DFT results

With TPSS, we obtain for Cr2MoO9 (Cmmm, No. 65) (remark: doubtful: it includes the strain energy of another functional's geometry) an energy of formation of -1.35 eV per atom. Calculations on CaSrTi2O6 (Pmm2, No. 25) (-1.5% biaxial strain in (001), no Poisson relaxation) with PBE yield a mean electron mass of 0.64 electron masses. With PBE, we obtain for aluminum antimonide (AlSb) (I-4m2, No. 119) (remark: doubtful: it includes the strain energy of another functional's geometry) an energy relative to the zinc blende structure of 251.1 meV/atom. With LDA, we obtain for InTaO4 (P-4m2) a calculated smallest direct gap of 3.130 eV. Calculations on YInGaN3 (C2/m, No. 12) (under 3 GPa pressure) with PBEsol yield a calculated band gap of 0.72 eV. With RPBE, we obtain for bcc tantalum metal a volume of 18.6 Å³ per atom. When it is measured, the volume is 18.06 Å³/atom (diffraction). With MACE-MPA-0 (machine-learned potential), we obtain for palladium monotelluride (PdTe) (R-3m, No. 166) (remark: doubtful: it includes the strain energy of another functional's geometry) an energy of formation of -0.29 eV per atom. Measurements on PdTe (kotulskite, P63/mmc) find a formation enthalpy of -37.7 kJ/mol (298.15 K). With PBEsol, we obtain for VNbO4 (I-4m2, No. 119) (alternating spin-up and spin-down (110) planes) a largest spin moment on one atom of 1.361 μB and an energy relative to the ferromagnetic start of 127.1 meV per V atom.